{"compound": "Fe2Te", "space_group": "P-3m1", "method": "rVV10", "net moment [μB/atom]": 1.2}
{"compound": "Fe3Pt4In", "space_group": "Pmmm", "method": "HSE06", "net moment [μB/atom]": 1.4}
{"compound": "TiBrClI", "space_group": "P2_1/m", "method": "HSE06+D3(BJ)", "remark": "doubtful: the cell's symmetry or starting geometry may have kept it from a lower structure", "net moment [μB/atom]": 0.1}
{"compound": "NiAs-type CoSb", "system": "(11-20)-oriented surface, 3.8 Å film", "method": "r2SCAN+SOC", "net moment [μB/atom]": 0.4}
{"compound": "Cs2NaTiCl6", "system": "(110)-cut slab, about 11 Å thick, with I for the outermost Cl", "method": "SOGGA", "net moment [μB/atom]": 0.1}
{"compound": "LaPt2Ni3", "space_group": "P6/mmm", "method": "HSE06", "remark": "doubtful: the run may have ended in a false, metastable or unconverged electronic or spin state", "net moment [μB/atom]": 0.4}
{"compound": "ErPtSb", "space_group": "F-43m", "method": "PBEsol+SOC", "net moment [μB/atom]": 0.9}
{"compound": "Ir4CoAl5", "space_group": "P4/mmm", "system": "(1 1 0)-oriented surface, 8.4 Å film", "method": "HSE12s", "net moment [μB/atom]": 0.1}
{"compound": "LiMnF4", "space_group": "P21/c", "method": "r2SCAN", "net moment [μB/atom]": 0.7}
{"compound": "MgMnAu2", "system": "(110)-cut slab, about 9 Å thick, with Cd for the outermost Mg", "method": "HSE06", "net moment [μB/atom]": 1.2}
{"compound": "Co5Ga", "space_group": "C2/m", "method": "PBEsol+SOC", "net moment [μB/atom]": 1.2}
{"compound": "FeCo5", "space_group": "Cmmm", "system": "(0 1 0)-oriented surface, 21.0 Å film", "method": "HISS", "net moment [μB/atom]": 2.1}
{"compound": "Fe3Sn", "system": "(10-10)-cut slab, about 9 Å thick, with Pb for the outermost Sn", "method": "r2SCAN", "net moment [μB/atom]": 1.9}
{"compound": "CeAgAs2", "space_group": "P4/nmm", "method": "HSE06", "net moment [μB/atom]": 0.2, "lab value": "CeAgAs2 (orthorhombic ordered variant of HfCuSi2 type, Pbcm): saturation moment per atom = 0.3 μB (single crystal, in a saturating field, 2 K, isothermal magnetisation)"}
{"compound": "FePt2Au", "space_group": "R-3m", "system": "(11-20)-oriented surface, 4.1 Å film", "method": "HSE06", "net moment [μB/atom]": 1.2}
{"compound": "Mn2FeCoAl2", "space_group": "P4mm", "method": "PBEsol", "net moment [μB/atom]": 0.6}